crystal, space group, case, theory, remark, result, lab value
intermetallic NbMn, "R-3m, #166", sheared by +1.5% between the [1-100] and [0001] axes, PBE, -, density of states within about 0.2 eV of the Fermi level 0.997 states/eV per atom; mean Fermi velocity 4.460 10⁵ m/s; energy relative to the unstrained cell 0.156 meV/atom; shear stress 0.233 GPa, -
tungsten molybdenum rhenium sulfide W2MoReS8, "P3m1, #156", -, r²SCAN, -, density of states within about 0.4 eV of the Fermi level 0.237 states/eV per atom, -
wurtzite InP, "P63mc, #186", -, GW (G₀W₀@PBE), -, calculated smallest direct gap 1.139 eV, "InP (P63mc): band gap = 1.42 eV (nanostructure, 300 K, photoluminescence)"
pyrite-type ZnSe2, -, -, PBEsol, -, formation energy -0.3 eV/atom, -
cadmium mercury zinc telluride Cd3HgZn2Te6, "Cm, #8", -, PBE, -, volume 34 Å³/atom, -
ordered Sn0.75Ge0.25Se2, "P2/m, #10", -, MACE-MPA-0+D3(BJ) (machine-learned potential), -, shear modulus (Hill average) 15.32 GPa; Young's modulus (Hill average) 38.55 GPa, -
tin oxide SnO2, "P3221, #154", -, LDA, -, mean electron effective mass 0.25 m_e, SnO2 (P42/mnm): electron mass = 0.3 m_e (density-of-states)
Al3PAsSb, "P3m1, #156", sheared by +2.25% between the [0001] and [11-20] axes, r²SCAN, -, energy relative to the unstrained cell 1.381 meV/atom; shear stress 0.815 GPa, -
lanthanum yttrium iron oxide La3YFe4O12, "Im-3m, #229", with the lattice vectors of La3YAl4O12, LDA, -, net magnetic moment 0.5 μB/atom, -
Na2HPO4, P21, "+1% uniaxial strain along [010], other dimensions held", r2SCAN+rVV10, -, calculated smallest direct gap 5.637 eV, -
Al2NP, R3m, on the lattice of Ga2NP, PBEsol, -, mean distance to the nearest neighbour 2.048 Å; mean distance from the Al site to its first shell of neighbours 2.111 Å, -
magnesium tin nitride MgSnN2, "P3m1, #156", -, PBE, -, volume 14 Å³/atom, -
ordered Al1.5Ga0.5S3, "R3, #146", -, PBE, -, density 3.194 g/cm³; mean distance to the nearest neighbour 2.396 Å; lattice constant a 6.110 Å; lattice constant c 16.55 Å; mean distance from the S site to its 4 nearest neighbours 2.446 Å, -
Ga2AsBi, "P-4m2, #115", at a pressure of 1 GPa, r²SCAN, -, volume 22 Å³/atom, -
tetradymite-type Sb2SeTe2, R-3m, -, LDA, without LO-TO splitting, highest zone-center phonon frequency 184 cm-1, "highest zone-centre phonon = 168 cm⁻¹ (rhombohedral tetradymite-type, 300 K, polarised micro-Raman)"
B2 CoSi, -, under biaxial strain of +1.2% in the (111) plane, PBE, -, "density of states within about 0.2 eV of the Fermi level 0.824 states/eV per atom; mean Fermi velocity 2.500 10⁵ m/s; spin polarisation near the Fermi level -58.13 %; largest spin moment on one atom 0.617 μB; energy relative to the unstrained cell 2.604 meV/atom; mean in-plane stress, positive in tension 3.318 GPa", -
vanadium niobium oxide VNbO4, "Cmmm, #65", uniaxially strained by -3% along [100], PBE, -, calculated band gap 0.0 eV, -
Ga3PAsSb, "P3m1, #156", -, PBEsol+D3(BJ), -, volume 23 Å³/atom, -
ordered Ge0.125Si0.875, "R3m, #160", under biaxial strain of -0.75% in the (0001) plane, PBEsol, -, mean electron effective mass 0.26 m_e, -
VSeTe, "P-6m2, #187", with the lattice vectors of MoSeTe, PBE, -, calculated band gap 0.0 eV, -
titanium sulfide TiS2, -, sheet, PBEsol, -, lowest optical phonon at the zone centre (negative if imaginary) 181.0 cm⁻¹, -
ordered W0.25Mo0.75S2, "Pmm2, #25", under biaxial strain of +1.5% in the (010) plane, SCAN, -, calculated smallest direct gap 1.431 eV, -
zirconium vanadium chromium nitride Zr4VCr2N7, "C2/m, #12", -, PW91, -, net magnetic moment 0.5 μB/atom, -
TiSSe, -, sheet, PET-MAD-S 1.6 (machine-learned potential), -, mean in-plane Young's modulus of the sheet 64.16 N/m, -
cesium manganese iodide CsMnI3, "P63/mmc, #194", -, PW91+U, -, net magnetic moment 0.0 μB/atom, -
GeSiCSn, R3m, -, rev-vdW-DF2, -, density of states within about 0.2 eV of the Fermi level 0.209 states/eV per atom, -
TiSi2C3, "P3m1, #156", "under uniaxial strain of +3% in the [0001] direction, other dimensions fixed", PBE, -, calculated smallest direct gap 1.138 eV, -
strontium hafnium niobium oxide Sr2HfNbO6, "P4/mmm, #123", -, r²SCAN, -, volume 14 Å³/atom, -
magnesium zinc oxide Mg4Zn3O7, "R-3m, #166", -, MACE-MPA-0 (machine-learned potential), -, volume 10 Å³/atom, -
C15 HfV2, Fd-3m, +1% biaxial strain in the (001) plane, PBEsol, -, density 9.887 g/cm³; mean distance to the nearest neighbour 2.680 Å; shortest distance from V to its first shell of neighbours 2.542 Å; longest distance from V to its first shell of neighbours 2.577 Å; strain normal to the (001) plane -1.758 %, "unstrained HfV2 (Laves C15, Fd-3m): density = 9.3 g/cm³"
tin lead silicide Sn2PbSi, "P-4m2, #115", -, BLYP, -, bulk modulus 31 GPa, -
scandium bismuth ruthenium oxide ScBi2RuO6, "R3, #146", -, SCAN, -, net magnetic moment 0.1 μB/atom, -